First-principles data

* ordered InTe0.5Se0.5 (P1), S_Se (site 3 of 4), sublattice concentration 1/8: DFT (LDA) (remark: doubtful: it includes the strain energy of another functional's geometry) substitution energy E_sub -0.22 eV
* L10 PdZn: DFT-PBEsol length of lattice vector a 2.865 Å, c lattice constant 3.339 Å; vs lab value: a = 2.899, c = 3.346 Å (diffraction)
* ZrSn2SSe5 (P3m1), In substituting for Sn (site 2 of 2), 1 in 8: PBE+D3(BJ) substitution energy E_sub 0.48 eV
* Pt10TlInAsP (Pmm2): DFT-PBEsol cell volume per atom 16.0 Å³/atom
* zirconium monobromide (R-3m), 2D sheet, 2-layer: DFT-PBE (remark: doubtful) density of electronic states g(E) within roughly 0.2 eV on either side of the Fermi level 0.199 states/eV per atom
* hafnium ditelluride (P-3m1), 2D sheet, 4-layer: optB88-vdW density of electronic states g(E) within roughly 0.2 eV on either side of the Fermi level 0.276 states/eV per atom
* (11-20)-oriented WC-type tantalum nitride surface, thickness t = 10.2 Å: DFT-PBEsol surface energy 3.46 J/m²
* AlLa2PtSi2 (Imm2): MACE-MPA-0 (machine-learned potential) cell volume per atom 22.8 Å³/atom
* ordered MoSe1.5Te0.5, 2D sheet: DFT (r2SCAN) (remark: doubtful) E_vac − E_VBM 5.16 eV
* (001)-oriented rocksalt hafnium nitride surface, thickness t = 9.1 Å: rev-vdW-DF2 (remark: doubtful: it includes the strain energy of another functional's geometry) surface energy 1.95 J/m²
* tin, thin (110)-oriented layer, thickness of about 10 Å, with substitution of the outermost Sn by In: DFT-PBE workfunction 3.83 eV
* Mg4Cu3AuSn4 (P-43m): DFT-PBE (remark: doubtful) mixing enthalpy with respect to F-43m MgCuSn and F-43m MgAuSn -0.764 meV atom⁻¹